r²SCAN run on MgZn3O4 (P3m1), -2% biaxial strain in the (0001) plane finished: mean electron effective mass = 0.25 electron masses
PBEsol run on monoclinic ZrO2 (P21/c), -1.5% biaxial strain in the (001) plane finished: mean electron effective mass = 1.41 electron masses
GLLB-SC run on GeSiO₄ (Fmmm), under 4 GPa pressure finished: mean electron effective mass = 0.61 electron masses
AM05 run on Li2AsBiO6 (R3) finished: mean electron effective mass = 0.48 electron masses
PBE run on Al₂AsSb (P3m1) (remark: doubtful: the gap is so narrow that the bands may be inverted) finished: mean electron effective mass = 0.09 electron masses
LDA run on La₂LuAlO₆ (C2/m) finished: mean electron effective mass = 1.06 electron masses
PBE run on GeBiSb₃Te₇ (P3m1) finished: mean electron effective mass = 0.11 electron masses
PBE run on cubic SrTiO₃ finished: mean electron effective mass = 0.58 electron masses [measured: electron mass 1.5 mₑ (a cyclotron mass, at a low temperature, by quantum oscillations, on electron-doped single crystals)]